Computed values

## BiNbO4 (Cmc21, No. 36)
G0W0@r2SCAN (with r2SCAN's spin-orbit coupling added) results
minimum vertical band gap from one-shot GW with spin-orbit coupling: 4.16 eV
calculated minimum direct gap minus fundamental gap from G0W0 with spin-orbit coupling: 0.59 eV

## MnNi7 (Fm-3m, No. 225), Ni_i
DFT-r2SCAN results
partial atomic volume of a single added Ni atom: 20.2 Å^3
change in total magnetic moment of the cell on adding one Ni atom: 2.83 μ_B

## Pt3Si (C2/m)
DFT-r2SCAN results
bulk modulus: 219 GPa

## BaHo2O4 (Pnma)
DFT-HSE06 results
remark: 4f levels left out
calculated E_gap: 4.8 eV

## NbTeSe (R3m, No. 160)
r2SCAN+D4 results
shear modulus: 24 GPa
Young's modulus of elasticity: 60 GPa

## Ac2O3 (P-3m1, No. 164)
DFT-r2SCAN results
V/N: 18 Å³/atom
measured: volume = 18.16 Å³/atom (diffraction)

## Sr8Cr7MoO32 (1 0 0) surface (P1, No. 1), treated as non-magnetic
DFT-r2SCAN results
surface energy σ: 0.4 J/m2

## ε-Bi2O3 (Pccn, No. 56), Cu_i
the study of a defect (r2SCAN, against HSE06's band edges) results
defect formation energy E_f (E_F at midgap, most favorable chemical potentials): 1.00 eV
interstitial formation energy at mid-gap (elemental reference): 1.00 eV

## InTaO4 (C2/m, No. 12)
DFT-HSE06 results
calculated smallest direct band-gap energy E_g,dir: 5.75 eV
theoretical density: 7.02 g/cc
signed distance to the hull of all other phases (positive above): 31 meV atom⁻¹

## Hf2Ti3Si4 (2 0 1) surface (P41212, No. 92)
DFT-r2SCAN results
surface energy σ: 2.3 J/m2

## LiAl5 (10-12) surface (P6/mmm, No. 191)
r2SCAN+rVV10 results
surface energy σ: 0.8 J/m2

## Pb5Bi2Te8 (P-3m1, No. 164)
r2SCAN+rVV10 results
shear modulus: 23 GPa
Young's modulus of elasticity: 57 GPa

## ZrVW (1 1 0) surface (Imma, No. 74)
DFT-r2SCAN results
work function Φ: 3.8 eV

## Rb16K7MgRh8Cl48 (Cm)
HSEsol results
calculated E_gap: 2.2 eV

## half-Heusler LiZnP (3 3 1) surface
DFT-r2SCAN results
surface energy σ: 0.7 J/m2

## Sr2MnSbO6 (I4/m)
a search for hops corrected in HSE06 (with a learned potential, which alone relaxed some or all structures) results
remark: here with no correction for the supercell's size
E_m(V_O) along the lowest-barrier path (HSE06): 1.14 eV

## NaTaO2 (P63/mmc, No. 194)
DFT-r2SCAN results
shear modulus: 119 GPa
Young's modulus of elasticity: 291 GPa

## Ti8CN4 (1 0 0) surface (P-4m2, No. 115)
DFT-r2SCAN results
surface energy σ: 1.8 J/m2

## TaO2 (P21/c, No. 14)
DFT-r2SCAN results
net magnetization: 0.0 μB per atom

## TlAg23S8F8 (P1, No. 1)
DFT-r2SCAN results
theoretical density: 7.09 g/cc
signed distance to the hull of all other phases (positive above): 10 meV atom⁻¹
atomisation energy per atom: 3.05 eV atom⁻¹

## Zr5Co4Ni (0 1 0) surface (Cmcm, No. 63)
DFT-r2SCAN results
remark: on (010), O next to Zr, H to Ni and Zr
dissociation barrier of adsorbed H2O (r2SCAN): 0.12 eV
r²SCAN co-adsorption energy of adjacent H2O fragments: -2.83 eV

## thortveitite-type Sc2Si2O7
DFT-r2SCAN results
calculated E_gap: 4.9 eV

## Pr2Ni2Au (Cmmm)
DFT-r2SCAN results
remark: 4f levels left out
calculated E_gap: 0.0 eV

## Li2WO3(TeO3) (P21/c, No. 14)
r2SCAN+rVV10 results
E_form: -2.0 eV atom⁻¹

## Nb3Ni2Si (Fd-3m, No. 227)
DFT-r2SCAN results
net magnetization: 0.0 μB per atom

## Rb2NiO2 (I4/mmm, No. 139)
r2SCANh results
max. atomic moment: 1.36 μ_B
saturation magnetization: 0.00 T
energy of the lowest non-ferromagnetic order relative to the ferromagnetic state: -4 meV per magnetic atom

## DyAl3 (Pm-3m, No. 221), temperature: 300
DFT-r2SCAN results
four-phonon (4ph) share of scattering among the phonons responsible for heat transport at 300 K from the Peierls–Boltzmann equation in r2SCAN: 5.8 %
phonon MFP at 50% of cumulative κ_L at 300 K from the Boltzmann transport equation with r2SCAN: 62.0 nm

## spinel MgSc2S4
derived from HSE06, and from the study of doping limits (r2SCAN+rVV10, against HSE06's band edges) results
width of the Fermi-level window between the doping limits: 2.35 eV

## SrZnBi2 (1 0 7) surface (I4/mmm, No. 139)
DFT-PBEsol results
work function Φ: 3.5 eV

## ZnSn(BO3)2 (R-3, No. 148)
derived from a search for surface states (r2SCAN) results
remark: may differ on a face or cut of like energy
surface band gap as a percentage of the bulk gap at the semi-local level: 92 %

## UZnGe2 (P4/mmm, No. 123)
DFT-r2SCAN results
mean formation energy of a set of vacancies: 1.37 eV

## HfZrN (1 0 1) surface (Pmn21, No. 31)
DFT-r2SCAN results
surface energy σ: 2.4 J/m2